With SevenNet-l3i5 (machine-learned potential), we obtain for GdMnFeSi2 (space group I-4m2) an ω_max(Γ) of the simulation cell of 367.8 cm⁻¹.
Calculations on NaLiZnS₂ (space group P3m1) with PBEsol yield an ω_max(Γ) of the simulation cell of 456.3 cm⁻¹.
With optB86b-vdW, we obtain for Li3SO4F (space group P-43m) an ω_max(Γ) of the simulation cell of 1071 cm⁻¹.
With PET-OMat-S (machine-learned potential), we obtain for Sn4S3Se (space group C2/m) an ω_max(Γ) of the simulation cell of 194.1 cm⁻¹.
With HSE06, we obtain for Ba₂HgSOBr₂ (space group Cm) an ω_max(Γ) of the simulation cell of 544.7 cm⁻¹.
Calculations on Ba₄PdP (space group P2/m) with r²SCAN (remark: doubtful: the cell may not be fully relaxed) yield an ω_max(Γ) of the simulation cell of 208.9 cm⁻¹.
With PBEsol, we obtain for MnTe (space group Cmc21) (+1.6% uniaxial strain along [100]) an ω_max(Γ) of the simulation cell of 200.4 cm⁻¹ and a maximum local spin moment of 4.131 Bohr magnetons. As measured, unstrained MnTe (P63/mmc) has an ordered moment of 4.35 μB (single crystal, for Mn, single-crystal neutron diffraction at 90 K).
With SevenNet-0 (machine-learned potential), we obtain for YBi₃O₂S₄ (space group Cm) an ω_max(Γ) of the simulation cell of 449.6 cm⁻¹.
Calculations on InAsO₄ (space group Cmmm) with LDA yield an ω_max(Γ) of the simulation cell of 772.7 cm⁻¹.
With r²SCAN, we obtain for MnO (space group Cmc2₁) ((001) biaxial strain, ε = -1%) an ω_max(Γ) of the simulation cell of 509.4 cm⁻¹, a maximum local spin moment of 4.063 Bohr magnetons, a ΔE vs. the undeformed cell of 1.033 meV atom⁻¹ and a mean in-plane normal stress in the tension-positive convention of -1.288 GPa. Measurements on unstrained MnO (rocksalt with rhombohedral distortion below the Neel temperature, Fm-3m) find an ordered moment of 4.892 μB (for Mn).
With PBEsol, we obtain for MgZnCl2 (space group C2/m) (remark: doubtful: it relaxed to a cell whose proportions differ from the given one's by over 8%) an ω_max(Γ) of the simulation cell of 375.4 cm⁻¹.
Calculations on PbHg2ZnS4 (space group Pmm2) with r²SCAN yield an ω_max(Γ) of the simulation cell of 310.2 cm⁻¹.
Calculations on MnCr₂Se₄ (space group P1̄) ((001)-plane biaxial strain: -3%, cell clamped out of plane) with PET-OMat-S (machine-learned potential) (remark: doubtful) yield an ω_max(Γ) of the simulation cell of 269.8 cm⁻¹, a ΔE vs. the undeformed cell of 14.55 meV atom⁻¹ and a mean in-plane normal stress in the tension-positive convention of -3.821 GPa.
With HSE06, we obtain for Hg₃Mg₄Se₇ (space group R3) an ω_max(Γ) of the simulation cell of 287.8 cm⁻¹.
Calculations on SiO₂ (space group I4̄2d) with r2SCAN+D3(BJ)-ATM yield an ω_max(Γ) of the simulation cell of 1122 cm⁻¹.
With MACE-MPA-0 (machine-learned potential), we obtain for AlCu₃ (space group R3̄m) an ω_max(Γ) of the simulation cell of 283.1 cm⁻¹.
With LDA, we obtain for GaBr (space group Cmcm) an ω_max(Γ) of the simulation cell of 322.1 cm⁻¹.
Calculations on HgSe (space group Cmc21) with SevenNet-0+D3(BJ) (machine-learned potential) yield an ω_max(Γ) of the simulation cell of 168.9 cm⁻¹.
Calculations on CaNi₄S₂O₆ (space group P3̄m1) with HSE06 yield an ω_max(Γ) of the simulation cell of 637.6 cm⁻¹ and a maximum local spin moment of 0.948 Bohr magnetons.
Calculations on MgZn₂SeTe₂ (space group I4̄m2) with HSE06 yield an ω_max(Γ) of the simulation cell of 299.5 cm⁻¹.
Calculations on CoInO₄ (space group P2₁/c) with MACE-MPA-0 (machine-learned potential) yield an ω_max(Γ) of the simulation cell of 576.6 cm⁻¹.
With PET-OMat-S (machine-learned potential), we obtain for TaAs₂ (space group P6₂22) an ω_max(Γ) of the simulation cell of 206.9 cm⁻¹.
With r²SCAN, we obtain for BaMnSO (space group P2₁/m) an ω_max(Γ) of the simulation cell of 633.3 cm⁻¹.
With MACE-MPA-0 (machine-learned potential), we obtain for gray antimony (Sb) (remark: doubtful: it relaxed to a cell whose proportions differ from the given one's by over 8%) an ω_max(Γ) of the simulation cell of 163.4 cm⁻¹.